Simulation summary

Q: What does PBEsol give for Fe₆CoMn (No. 25)?
A: The density is 9.459 g/cm³, the mean distance to the nearest neighbour is 2.377 Å, the lattice constant a is 3.845 Å, the lattice constant b is 4.863 Å, the lattice constant c is 4.215 Å and the mean distance from the Fe site to its 12 nearest neighbours is 2.406 Å.

Task: estimate the PBEsol result for Li₄OI₂ (No. 139).
Answer: density 3.951 g/cm³, mean distance to the nearest neighbour 2.205 Å, lattice constant a 4.057 Å, lattice constant c 15.19 Å and mean distance from the Li site to its first shell of neighbours 1.972 Å

Q: What does PBEsol give for PbSiP2 (P3m1)?
A: The density is 4.729 g/cm³, the mean distance to the nearest neighbour is 2.350 Å, the lattice constant a is 3.722 Å, the lattice constant c is 8.699 Å and the mean distance from the P site to its 8 nearest neighbours is 3.163 Å.

Q: What does PBEsol give for ZrHfN₂ (No. 187)?
A: The density is 10.40 g/cm³, the mean distance to the nearest neighbour is 2.285 Å, the lattice constant a is 3.084 Å, the lattice constant c is 5.772 Å and the mean distance from the Zr site to its 6 nearest neighbours is 2.307 Å.

Task: estimate the PBE result for Cu₄MgS₅ (No. 160).
Answer: density 3.877 g/cm³, mean distance to the nearest neighbour 2.281 Å, lattice constant a 3.735 Å, lattice constant c 46.66 Å and mean distance from the Cu site to its 4 nearest neighbours 2.279 Å

Task: estimate the PBEsol result for MnFe6Pt2Co (P4mm).
Answer: density 11.76 g/cm³, mean distance to the nearest neighbour 2.477 Å, lattice constant a 2.727 Å, lattice constant c 15.94 Å and mean distance from the Co site to its 12 nearest neighbours 2.522 Å

Task: estimate the PBEsol result for Pb₆SeS₂Te₃ (No. 157).
Answer: density 6.460 g/cm³, mean distance to the nearest neighbour 2.916 Å, lattice constant a 9.056 Å, lattice constant c 6.403 Å and mean distance from the Pb site to its 4 nearest neighbours 3.014 Å

Q: What does PBEsol give for Na2InBC2 (P-6m2) (remark: doubtful)?
A: The density is 3.670 g/cm³, the mean distance to the nearest neighbour is 2.225 Å, the lattice constant a is 3.405 Å and the mean distance from the In site to its 3 nearest neighbours is 1.966 Å.

Q: What does PBEsol give for B2 MoW?
A: The density is 15.01 g/cm³, the mean distance to the nearest neighbour is 2.719 Å, the lattice constant a is 3.140 Å and the shortest distance from W to another atom is 2.719 Å.

Q: What does PBEsol give for CuAu-ordered Ga2AsP (P-4m2)?
A: The density is 4.775 g/cm³, the mean distance to the nearest neighbour is 2.388 Å, the lattice constant a is 3.923 Å, the lattice constant c is 5.545 Å and the mean distance from the P site to its 4 nearest neighbours is 2.373 Å.

Task: estimate the PBEsol result for NbTaAg₂O₆ (No. 38).
Answer: density 5.824 g/cm³, mean distance to the nearest neighbour 1.954 Å, lattice constant a 5.622 Å, lattice constant b 7.028 Å, lattice constant c 8.450 Å and mean distance from the Ag site to its 4 nearest neighbours 2.290 Å

Task: estimate the PBEsol result for tungsten (No. 229) (ε_biax = -1% in the (110) plane).
Answer: density 19.65 g/cm³, mean distance to the nearest neighbour 2.705 Å, shortest distance from W to its first shell of neighbours 2.705 Å, longest distance from W to its first shell of neighbours 2.740 Å and strain normal to the (110) plane 0.910 %
When unstrained W (bcc, Im-3m) is measured, the density is 19.3 g/cm³ (wire).

Task: estimate the PBE result for Sc₃BN₄ (No. 36).
Answer: density 3.613 g/cm³, mean distance to the nearest neighbour 1.866 Å, lattice constant a 7.006 Å, lattice constant b 11.79 Å, lattice constant c 4.489 Å and mean distance from the Sc site to its 4 nearest neighbours 2.159 Å

Task: estimate the PBEsol result for VNb₃C₄ (No. 221).
Answer: density 7.445 g/cm³, mean distance to the nearest neighbour 2.192 Å, lattice constant a 4.384 Å and mean distance from the Nb site to its 6 nearest neighbours 2.192 Å

Q: What does PBEsol give for SrN2 (I4/mmm)?
A: The density is 4.348 g/cm³, the mean distance to the nearest neighbour is 1.661 Å, the lattice constant a is 3.769 Å, the lattice constant c is 6.217 Å and the mean distance from the Sr site to its 10 nearest neighbours is 2.687 Å.
Experiment gives SrN2 (I4/mmm) a = 3.805, c = 6.296 Å (298 K, powder X-ray diffraction).

Task: estimate the PBE result for ZrMgY₂O₆ (No. 14).
Answer: density 5.200 g/cm³, mean distance to the nearest neighbour 2.105 Å, lattice constant a 8.022 Å, lattice constant b 5.406 Å, lattice constant c 5.735 Å and β of the conventional cell 91.23 °

Q: What does PBE give for Mg3ZnS4 (Cmmm)?
A: The density is 3.150 g/cm³, the mean distance to the nearest neighbour is 2.587 Å, the lattice constant a is 7.342 Å, the lattice constant b is 10.41 Å, the lattice constant c is 3.675 Å and the mean distance from the S site to its 6 nearest neighbours is 2.599 Å.

Task: estimate the PBE result for Co₂CuTe₄ (No. 227).
Answer: density 7.368 g/cm³, mean distance to the nearest neighbour 2.561 Å, lattice constant a 10.77 Å and mean distance from the Te site to its 4 nearest neighbours 2.563 Å

Q: What does PBEsol give for rhodium (No. 225)?
A: The density is 12.67 g/cm³, the mean distance to the nearest neighbour is 2.672 Å, the lattice constant a is 3.779 Å and the mean distance from the Rh site to its 12 nearest neighbours is 2.672 Å.
Experimentally, it has a density of 12.41 g/cm³ (ccp, 293 K) and a = 3.8 Å (fcc).

Task: estimate the PBE result for GaSc₅N₆ (No. 12).
Answer: density 4.643 g/cm³, mean distance to the nearest neighbour 2.220 Å, lattice constant a 16.38 Å, lattice constant b 3.168 Å, lattice constant c 5.513 Å and β of the conventional cell 108.8 °

Q: What does r2SCAN give for α-cobalt sulfate (AFM stacking of FM (001) layers)?
A: The density is 3.890 g/cm³ and the mean distance to the nearest neighbour is 1.561 Å.
Measurements on CoSO4 (low-temperature orthorhombic, NiSO4 type, Cmcm) find a density of 3.87 g/cm³ (powder, 298 K).

Task: estimate the PBE result for MgSiN2 (Ima2).
Answer: density 2.787 g/cm³, mean distance to the nearest neighbour 1.807 Å, lattice constant a 5.331 Å, lattice constant b 7.111 Å, lattice constant c 5.055 Å and mean distance from the Si site to its 4 nearest neighbours 1.745 Å
As measured, MgSiN2 (Pna21) has a density of 3.12 g/cm³ (X-ray density, X-ray powder diffraction).

Task: estimate the PBE+D3(BJ) result for PtTiS₂Se₂ (No. 10).
Answer: density 6.521 g/cm³, mean distance to the nearest neighbour 2.456 Å, lattice constant a 5.680 Å, lattice constant b 3.544 Å, lattice constant c 5.898 Å and β of the conventional cell 94.18 °

Task: estimate the r2SCAN+rVV10 result for SnGeO₂ (No. 74).
Answer: density 5.990 g/cm³, mean distance to the nearest neighbour 2.094 Å, lattice constant a 5.176 Å, lattice constant b 5.202 Å and lattice constant c 18.39 Å